Computed values

MACE-MPA-0 (machine-learned potential) gives hexagonal SiSb2O7 (space group P63/m) an average volume per atom of 15.0 Å3/atom.

PET-OMAD-S (machine-learned potential) gives cubic MgLiSn (space group F-43m) (ε_[111] = +2%, uniaxial) an average volume per atom of 21.6 Å3/atom.

PBE+D3(BJ) gives B3 BeSe (ε_[111] = -2.4%, uniaxial) an average volume per atom of 16.4 Å3/atom.

vdW-DF gives monoclinic WTa3S3Se5 (space group Pm) an average volume per atom of 23.0 Å3/atom.

DFT (PBEsol) predicts that monoclinic CuZn3O4 (space group Cm) has an average volume per atom of 11.7 Å3/atom.

PBE+D3(BJ) gives orthorhombic GaB3N3Sb (space group Pmm2) an average volume per atom of 13.0 Å3/atom.

MACE-MPA-0 (machine-learned potential) predicts that tetragonal Sr2RuFeO6 (space group P4/mmm) (ε_[110] = +0.75%, uniaxial) has an average volume per atom of 12.6 Å3/atom.

As measured, unstrained RbI (Fm-3m) has a volume of 49.21 Å³/atom (diffraction). RPBE predicts that CsCl-type RbI (space group Pm-3m) (+2% biaxial strain in the (001) plane) has an average volume per atom of 52.6 Å3/atom.

EAM (force field) predicts that monoclinic Fe4PtNi5 (space group P2/m) has an average volume per atom of 11.3 Å3/atom.

As measured, Cu (Fm-3m) has a volume of 11.81 Å³/atom (diffraction). DFT (PBE) gives cubic Cu (space group Fm-3m) an average volume per atom of 11.8 Å3/atom.

DFT (PBEsol) predicts that trigonal HfMoN2 (space group P-3m1) (25% unlike-species pairs, P-3m1 ordering) has an average volume per atom of 10.7 Å3/atom.

MACE-MPA-0 (machine-learned potential) predicts that CoCu (space group R-3m) (+0.75% uniaxial strain along [11-20]) has an average volume per atom of 11.5 Å3/atom.

MACE-MPA-0 (machine-learned potential) gives tetragonal Sr3Rh2O7 (space group I4/mmm) an average volume per atom of 13.6 Å3/atom.

DFT (PBEsol) gives hexagonal CoSb6Se2 (space group P-62m) an average volume per atom of 23.6 Å3/atom.

MACE-MPA-0+D3(BJ) (machine-learned potential) gives Zn4Se3Te (space group Cm) an average volume per atom of 24.1 Å3/atom.

PET-OMAD-S (machine-learned potential) predicts that rhombohedral MgZn (space group R-3m) has an average volume per atom of 17.8 Å3/atom.

SevenNet-l3i5+D3(BJ) (machine-learned potential) gives Sr2HfPbO6 (space group P4/mmm) an average volume per atom of 14.7 Å3/atom.

MACE-MPA-0 (machine-learned potential) predicts that TaNbP2 (space group Pmm2) (+2% uniaxial strain along [010]) has an average volume per atom of 15.6 Å3/atom.

GFN1-xTB (tight binding) predicts that Ti4CN3 (space group Cmmm) has an average volume per atom of 9.4 Å3/atom.

In experiments on Sc2O3 (Ia-3), the volume is 11.80 Å³/atom (diffraction). rigid-ion Morse (force field) gives A-type Sc2O3 an average volume per atom of 11.7 Å3/atom.

DFT (LDA) gives monoclinic SnGeSe4 (space group P2/m) an average volume per atom of 22.9 Å3/atom.

In the lab, NiMnSb (F-43m) at ambient pressure shows a volume of 17.16 Å³/atom (diffraction). DFT (PBEsol) gives C1b NiMnSb (external pressure of 10 GPa) an average volume per atom of 15.4 Å3/atom.

DFT (PBE) gives NaPdGa6 (space group P4/mmm) an average volume per atom of 19.9 Å3/atom.

Measurements on HfSiO4 (I41/amd) find a volume of 10.73 Å³/atom (diffraction). SCAN gives orthorhombic HfSiO4 (space group Cmmm) an average volume per atom of 10.1 Å3/atom.